First-principles data

crystal  space group  case  experiment  theory  remark  result
ordered Sr₂Si₀.₅Ge₀.₅O₄  Cmmm  -  -  N12  -  E_f -2.61 eV/atom
Co4Pt3Pd2Ni  P4/mmm  -  -  PBEsol+DMFT  -  theoretical bandgap energy 0.00 eV
IrRh3  Pmmm  (110) surface, 10.9 Å film  -  DFT (PBEsol)  doubtful  density of states N(E) averaged over approximately EF ± 0.2 eV 1.349 states/eV per atom
Te₂Se  -  Se_Te⁰ center (3-fold site) in a sheet, 48-atom cell  -  HSE06 hybrid DFT  -  theoretical widest band gap in the vicinity of the Fermi level 1.052 eV; theoretical electronic gap between occupied and empty levels 1.052 eV
Cr3Ge  Pm-3n  Ni substituting for Cr, 1 in 24  -  r2SCAN meta-GGA  -  density of states N(E) averaged over approximately EF ± 0.4 eV 0.793 states/eV per atom
IrTiGe  P6̄2c  Pb_Ge center, 1 in 12  -  HSE06 hybrid DFT  -  ΔE_sub 1.60 eV
Rb₂SiS₃  C2/m  B_Si center, 1 in 6  -  HSE06 hybrid DFT  -  lattice parameter a 13.31 Å; b lattice parameter 6.893 Å; unit cell dimension c 9.715 Å; average nearest-neighbor distance at the 4-coordinate dopant site 1.924 Å; volume change per atom -0.954 %
AuTa₄SiC₂  P6̄m2  -  -  r2SCAN+D3(BJ)  -  density of states N(E) averaged over approximately EF ± 0.2 eV 0.382 states/eV per atom
ZnCaBa₄(110)  P4/mmm  8.7 Å film  -  r2SCAN meta-GGA  -  surface energy σ 0.35 J/m^2
PdTa₃  Pm3̄n  Au_Pd center, 1 in 8  -  DFT (PBEsol)  -  ΔE_sub 0.42 eV
Ag₈Ni  I4/mmm  -  -  HSE06 hybrid DFT  -  density of states N(E) averaged over approximately EF ± 0.2 eV 0.247 states/eV per atom
Ag₅ZrMg₄  P4/mmm  -  -  AM05  -  theoretical bandgap energy 0.00 eV
ordered Cd₀.₅Zn₀.₅O(010)  Pna2₁  3.4 Å film  -  HSE06+BSE  -  binding energy Eb of the lowest-energy direct exciton 1.739 eV; first bright exciton energy EX 1.766 eV
Al₅Pd₄Mn  P4/mmm  -  -  r2SCAN meta-GGA  -  magnetization M 0.34 Bohr magnetons per atom
AgPtF₆  R3̄  Va_F⁰ center, 32-atom cell, from the pure elements  -  HSE06 hybrid DFT  doubtful: it includes the strain energy of another functional's geometry  formation enthalpy 1.90 eV
Ti3NbMn4  Pmmm  Cd substituting for Mn (next to 4 Nb and 4 Ti), 6.25% Cd  -  DFT (PBEsol)  -  spin polarization P close to the Fermi level -16.38 %; net spin magnetization integrated over the cell 3.332 μ_B; max. atomic spin moment ms 0.413 μ_B
Al₄Ni₂IrRu  R3̄m  -  -  optB88-vdW  -  density of states N(E) averaged over approximately EF ± 0.4 eV 0.470 states/eV per atom
Ba4Ca2FeRuSe12  C2/m  -  -  r2SCAN meta-GGA  doubtful: it includes the strain energy of another functional's geometry  E_f -1.35 eV/atom
Ruddlesden–Popper Ti₂Sr₃O₇  I4/mmm  Bi_Ti center, 1 in 8  undoped Ti2Sr3O7 (I4/mmm): band gap = 3.14 eV (powder, UV-visible diffuse reflectance)  HSE06 hybrid DFT  -  theoretical widest band gap in the vicinity of the Fermi level 1.861 eV; theoretical electronic gap between occupied and empty levels 0.000 eV
IrSbTe(001)  P2₁3  6.4 Å film  -  N12-SX  -  theoretical minimum direct band gap 0.784 eV
pilsenite (Bi₄Te₃)  -  Lu_Bi center (3-fold site), 1 in 16  -  HSE06 hybrid DFT  -  theoretical electronic gap between occupied and empty levels 0.128 eV
YFBr₂  Immm  sheet, 3 layers  -  HSEsol  -  IP 8.31 eV
D019 WIr3  P63/mmc  (10-11) surface, 6.4 Å film  -  PET-OMat-S (machine-learned potential)  -  surface energy σ 3.14 J/m^2
In₄Rh₂Sc₃  P6̄  Cd_In center (12-fold site), 1 in 12  -  r2SCAN meta-GGA  -  lattice parameter a 7.817 Å; unit cell dimension c 3.390 Å; average nearest-neighbor distance at the 12-coordinate dopant site 3.089 Å; volume change per atom -0.271 %